[GGA-PBE] cubic hafnium disulfide (HfS2) (space group Fd-3m, cubic), +2% biaxial strain parallel to (111): atomic volume = 24 Å^3/atom
[PBE+D3(BJ)] trigonal MoTaS2Se2 (space group P3m1, trigonal): atomic volume = 19 Å^3/atom
[GGA-PBEsol] orthorhombic Bi2HfSrSb2 (space group Aem2, orthorhombic), -1.5% biaxial strain parallel to (100): atomic volume = 29 Å^3/atom
[MACE-MPA-0 (machine-learned potential)] rhombohedral Al2Ga3NAs4 (space group R3m, rhombohedral): atomic volume = 21 Å^3/atom
[GGA-PBE] tetragonal lutetium tantalate (LuTaO4) (space group P-4m2, tetragonal): atomic volume = 11 Å^3/atom; vs observed: LuTaO4 (P2/c): volume 11.92 Å³/atom (diffraction)
[Stillinger-Weber (force field)] Cd3ZnS4 (space group Pm): atomic volume = 23 Å^3/atom
[MEAM (force field)] trigonal CuCo (space group P3m1, trigonal): atomic volume = 12 Å^3/atom
[MACE-MPA-0+D3(BJ) (machine-learned potential)] monoclinic ordered Ga0.5Al0.5P (space group Cm, monoclinic): atomic volume = 20 Å^3/atom